r²SCAN+SOC run on Hf3Si2 (P4/mbm) finished: DOS near EF (about ±0.2 eV) = 0.638 states/eV per atom
HSEsol run on BaPd2Sb2 (I4/mmm) finished: DOS near EF (about ±0.2 eV) = 0.361 states/eV per atom
r2SCAN run on Sc5PdSi4 (P4/mmm) (remark: doubtful: the cell's symmetry or starting geometry may have kept it from a lower structure; without LO-TO splitting) finished: highest phonon wavenumber at q = 0 (without LO–TO splitting) = 276 cm-1
HSE06 run on Ti2Mo5Co (Pmmm), +3% uniaxial strain along [100], other dimensions held finished: calculated band gap = 0.00 eV
r2SCAN run on Ca4Pt4Si3Ge (R3) finished: a-axis length = 9.027 Å, cell parameter along the c axis = 11.00 Å, theoretical density = 7.043 g/cm³, average nearest-neighbor distance ⟨dNN⟩ = 2.595 Å
TPSS run on SnPtS3Te (P3m1), uniaxial [11-20] strain of -1.6% finished: DOS near EF (about ±0.2 eV) = 0.265 states/eV per atom
PBEsol run on MgHg5S3Te3 (P3m1) finished: volume = 29.6 Å^3/atom
TASK run on FeNi3S4 (P-43m) (remark: doubtful) finished: DOS near EF (about ±0.2 eV) = 0.494 states/eV per atom, spin polarization around the Fermi energy = 54.19 %, largest on-site spin moment = 2.444 μ_B
PBEsol run on CuTa2W5 (Pm) finished: E_f = 0.11 eV atom⁻¹
v2-sregTM run on L10 NiPt, +4.5% shear, axes [001] and [100] finished: DOS near EF (about ±0.2 eV) = 1.071 states/eV per atom, average electron speed at the Fermi level = 3.890 10⁵ m/s, spin polarization around the Fermi energy = -54.23 %, largest on-site spin moment = 0.794 μ_B [experiment: unstrained Ni0.5Pt0.5 (alloy, Fm-3m): ordered moment 0.28 μB (for Ni, magnetic diffuse neutron scattering)]
MS-B86bl run on Mo3TaSe8 (P-3m1) finished: DOS near EF (about ±0.4 eV) = 0.482 states/eV per atom
r2SCAN run on DyHgPb (F-43m) finished: net magnetic moment μ = 1.51 μB/atom
PBEsol run on YVIr2Sb2 (Pmn21) finished: volume = 20.3 Å^3/atom
TPSS run on Ag3Cl5 (C2/m) (remark: doubtful: it includes the strain energy of another functional's geometry) finished: E_f = -0.36 eV atom⁻¹
PBEsol run on UIn (P4/mmm) finished: vt (polycrystal) = 2.078 km s⁻¹, Debye temperature ΘD from the average sound velocity = 246.9 K
PBEsol run on ZrNi8 (I4/mmm), spin-polarized, FM finished: net magnetic moment μ = 0.19 μB/atom